Simulation summary

At the DFT (PBEsol) level, wurtzite GaN (P6₃mc) shows a second-order elastic constant C33 of 383.5 GPa, a second-order elastic constant C44 of 92.11 GPa, a Hill-averaged Poisson ratio of 0.259, a theoretical Vickers hardness (Hv, empirical model) of 16.34 GPa, a longitudinal sound velocity vl (polycrystalline) of 7.374 km s⁻¹ and a speed of sound (shear waves, polycrystal) of 4.205 km s⁻¹. In experiments on it, the C33 is 398 GPa (single crystal, 300 K), the C44 is 105 GPa (wurtzite, single crystal, bulk), the Poisson's ratio is 0.23 (wurtzite), the Vickers hardness is 12 GPa (295 K), the longitudinal speed of sound is 7.8 km/s (from the single-crystal elastic constants) and the transverse speed of sound is 4.444 km/s (single crystal, average of measured single-crystal elastic constants).
At the DFT (PBE) level, tetragonal CuSnP₂ (I-42d) shows a second-order elastic constant C33 of 94.04 GPa, a second-order elastic constant C44 of 27.94 GPa, a Hill-averaged Poisson ratio of 0.370, a longitudinal sound velocity vl (polycrystalline) of 4.600 km s⁻¹, a speed of sound (shear waves, polycrystal) of 2.090 km s⁻¹ and a θD from the mean sound velocity of 250.2 K.
At the DFT-LDA level, ScSbSe2Te (R3m) shows a second-order elastic constant C33 of 70.19 GPa, a second-order elastic constant C44 of 27.15 GPa and a Hill-averaged Poisson ratio of 0.243.
At the DFT-LDA level, rutile TiO2 (P42/mnm) shows a second-order elastic constant C33 of 522.3 GPa, a second-order elastic constant C44 of 123.9 GPa and a Hill-averaged Poisson ratio of 0.302. In experiments on TiO2 (P42/mnm), the C33 is 484 GPa (rutile, single crystal, 293 K), the C44 is 124.43 GPa (rutile, single crystal, 298 K) and the Poisson's ratio is 0.28 (296 K, purity 99.6%, sample density 4.01 g/cm3).
According to DFT (PBEsol), tetragonal BeTeO₄ (I-4) has a second-order elastic constant C33 of 41.20 GPa, a second-order elastic constant C44 of 16.80 GPa, a Hill-averaged Poisson ratio of 0.188, a longitudinal sound velocity vl (polycrystalline) of 3.466 km s⁻¹, a speed of sound (shear waves, polycrystal) of 2.149 km s⁻¹ and a θD from the mean sound velocity of 286.3 K.
According to PBE+D3(BJ), trigonal TiSe₂ (P-3m1) (same cell size and shape as HfSe₂) has a second-order elastic constant C33 of 10.82 GPa, a second-order elastic constant C44 of 8.50 GPa and a Hill-averaged Poisson ratio of 0.074. Measurements on unstrained TiSe2 (P-3m1) find a C33 of 39 GPa. Measurements on unstrained TiSe2 (trigonal, P-3m1) find a C44 of 14.3 GPa (single crystal, inelastic neutron scattering).
According to DFT (PBE), tetragonal GeO₂ has a second-order elastic constant C33 of 501.7 GPa, a second-order elastic constant C44 of 130.3 GPa, a Hill-averaged Poisson ratio of 0.248, a longitudinal sound velocity vl (polycrystalline) of 7.857 km s⁻¹, a speed of sound (shear waves, polycrystal) of 4.551 km s⁻¹ and a θD from the mean sound velocity of 703.9 K. Experiment gives it a C33 of 599.4 GPa (single crystal, ultrasonics), a C44 of 161.5 GPa (single crystal, ultrasonics), a Poisson's ratio of 0.26 (tetragonal, isotropic average), a longitudinal speed of sound of 8.56 km/s (rutile, 293 K, Hill average of single-crystal elastic constants, ultrasonic pulse), a transverse speed of sound of 4.9 km/s (rutile, 298 K) and a Debye temperature of 870 K (tetragonal).
At the DFT-LDA level, trigonal InAl₂Sb₃ (P3m1) shows a second-order elastic constant C33 of 99.66 GPa and a second-order elastic constant C44 of 23.75 GPa.